EuPt4B (P6/mmm): theory against experiment

Lattice constant a. Experiment gives 5.617 Å (293 K, diffraction). Calculations give 5.566 Å with PBE+U.

Volume. Measurements give 16.94 Å³/atom (293 K, diffraction). Calculations give 16.8 Å³/atom with DFT-PBE, 16.95 Å³/atom with PBE+U and 16.48 Å³/atom with DFT-r2SCAN.

Lattice constant c. In the lab it is 7.44 Å (293 K, diffraction). Calculations give 7.58 Å with PBE+U.